Fe3GeTe2 (P63/mmc): calculated and measured properties

### Net moment
| source | value | notes |
|---|---|---|
| TM | 1.084 μB/atom | calculated |
| r2SCAN+D3(BJ) | 1.174 μB/atom | calculated |
| PBE | 1.053 μB/atom | calculated |
| optB88-vdW | 1.046 μB/atom | calculated |
| rVV10 | 1.048 μB/atom | calculated |
| OFR2 | 1.122 μB/atom | calculated |
| r2SCAN+rVV10 | 1.158 μB/atom | calculated |
| LDA | 0.989 μB/atom | calculated |
| HSE06+D3(BJ) | 1.326 μB/atom | calculated |
| rVV10+SOC | 1.044 μB/atom | calculated |
| HSE06 | 1.34 μB/atom | calculated |
| lab | 0.7391 μB | saturation moment per atom, 2 K, vibrating-sample magnetometry |